Computed values

HSE06 gives BaSrZr2O6 [I-42m] a magnetic moment of 0.0 μB/atom.
r2SCAN gives potassium tetrabromoplatinate(II) (K2PtBr4) [P4/mmm] a mean atomic volume of 34 Å^3/atom.
r2SCAN+U predicts that rubidium tetrachloroferrate(III) (RbFeCl4) [Cmcm] has a mass per unit volume of 2.79 g cm⁻³.
r2SCAN+U gives lithium iron(III) oxide (LiFeO2) [P63mc] a formation energy per atom of -1.9 eV atom⁻¹. In experiments on LiFeO2 (alloy, Fm-3m), the formation enthalpy is -750.7 kJ/mol (solution calorimetry).
HSE06 gives BaLu2ZnO5 [P4/mbm] a calculated Eg of 3.9 eV.
PBE gives SnGe2S6 [Fdd2] a magnetic moment of 0.0 μB/atom.
r2SCAN+rVV10 predicts that PbU2O4Cl4 [P2/m] has a formation energy per atom of -2.6 eV atom⁻¹.
r2SCAN predicts that ErAsTe [Pnma] has a mass per unit volume of 8.28 g cm⁻³ and an energy relative to competing phases of -3 meV per atom.